First-principles data

Sm2Rh17 (R-3m, #166) by DFT-PBE → compression modulus 197 GPa
NiSO4·H2O (C2/c) by r2SCAN+rVV10 → largest site-resolved magnetic moment 1.69 Bohr magnetons, magnetization 0.00 T, FM stabilisation energy against the most favourable competing order -3 meV per magnetic atom
caesium titanium bromide (Fm-3m, #225) by DFT-r2SCAN → heat of formation -1.8 eV atom⁻¹; vs experiment: formation enthalpy = -1553 kJ/mol
LiSi2BO6 (I-4) by DFT-r2SCAN → density 2.69 g/cm^3, energy above the lowest-energy combination of other phases 68 meV/atom, E_coh 6.19 eV atom⁻¹
Cs3Zn8Sb4As4 (P4/mmm, #123) by r2SCAN+rVV10 → magnetic moment 0.0 μB/atom
Eu(OH)Br (R3m, #160) by r2SCAN+rVV10 → density 5.40 g/cm^3, energy above the lowest-energy combination of other phases 2 meV/atom, E_coh 4.43 eV atom⁻¹
MgFeSiO4 (Imma, #74) by r2SCAN+U → heat of formation -2.7 eV atom⁻¹
Mo2Be10C7 (P-3m1, #164) by DFT-r2SCAN → atomic volume 7 Å³/atom
TiTaO4 (C2/m, #12) by r2SCAN+U → atomic volume 12 Å³/atom
K5Ti3O8 (P-1, #2) by r2SCAN+rVV10 → atomic volume 21 Å³/atom
LaCu2O4 (I41/a, #88) by DFT-PBE → heat of formation -1.6 eV atom⁻¹
CrMoO4 (P-421m, #113) by r2SCAN+U → density 5.53 g/cm^3, energy above the lowest-energy combination of other phases -14 meV/atom
KAg2NbS4 (I-42m, #121) by DFT-HSE06 → theoretical band gap 1.1 eV
AgF2 (I4/mcm) by DFT-HSE06 → theoretical minimum vertical gap between the valence and conduction bands 2.03 eV, density 5.36 g/cm^3; vs experiment: AgF2 (alpha-AgF2, Pbca): band gap = 2.2 eV (ceramic, spectroscopic ellipsometry); AgF2 (orthorhombic, Pbca): density = 5.942 g/cm³
KCdP (P63/mmc, #194) by DFT-HSE06 → theoretical band gap 1.0 eV
Be2(CO3)F2 (Pba2), start: r²SCAN by GW (G0W0@r2SCAN) → theoretical band gap 10.7 eV